r2SCAN+rVV10 run on MoO2F2 (R3) finished: D_calc = 3.52 g/cm³, decomposition energy (negative if stable) = 45 meV atom⁻¹, cohesive energy of the solid = 5.10 eV atom⁻¹; vs measured: MoO2F2 (phase not stated): density 3.5 g/cm³
r2SCAN run on NaGe2N3 (Cc) finished: formation enthalpy = -0.22 eV atom⁻¹
PBE run on tetragonal zirconium trialuminide finished: formation enthalpy = -0.49 eV atom⁻¹; vs measured: formation enthalpy -206.4 kJ/mol, or -0.5348 eV/atom (D023 tetragonal (tI16), 298 K, solution calorimetry in liquid Al)
PBE run on orthorhombic DyPdGa2 (Cmcm) finished: D_calc = 9.07 g/cm³, decomposition energy (negative if stable) = -37 meV atom⁻¹, electronic density of states at the Fermi level N(EF) = 0.43 per eV per atom
r2SCAN+rVV10 run on orthorhombic SrLuCuSe3 (Cmcm) finished: volume = 23.3 Å^3/atom
HSE06 run on monoclinic CsTl2GaF6 (P21/m) finished: theoretical band gap = 5.51 eV
r2SCAN+rVV10 run on BeSc(OH)5 (Cc) finished: theoretical minimum direct band gap = 5.13 eV
r2SCAN run on cubic Mo6Co16Si7 (Fm-3m) finished: formation enthalpy = -0.23 eV atom⁻¹
PBEsol run on orthorhombic CoRh (Pmma) finished: D_calc = 11.14 g/cm³, electronic density of states at the Fermi level N(EF) = 1.34 per eV per atom
PBE run on orthorhombic CuBS2 (Pna21) finished: D_calc = 4.01 g/cm³, cohesive energy of the solid = 4.32 eV atom⁻¹
r2SCAN run on La2Ti2SiO9 (C2/m) finished: r2SCAN electronic dielectric constant = 4.54
r2SCAN run on V3CrAl2C2 (P3m1) finished: maximum local magnetic moment = 1.44 Bohr magnetons, net magnetization = 0.00 T, unsigned degree of spin polarisation at EF = 0.0 %, energy gain of the FM state over the most stable alternative spin configuration = -87 meV per magnetic atom
r2SCAN run on cubic HfRhPb (F-43m) finished: formation enthalpy = -0.49 eV atom⁻¹
r2SCAN run on rhombohedral Co2Cr9S16 (R3m) finished: D_calc = 3.76 g/cm³, decomposition energy (negative if stable) = 46 meV atom⁻¹, cohesive energy of the solid = 4.19 eV atom⁻¹, electronic density of states at the Fermi level N(EF) = 0.10 per eV per atom
PBE run on monoclinic AuIO4 (C2/c) finished: formation enthalpy = -0.10 eV atom⁻¹
r2SCAN run on PbSO3 (Pnma) finished: magnetic moment = 0.00 μB per atom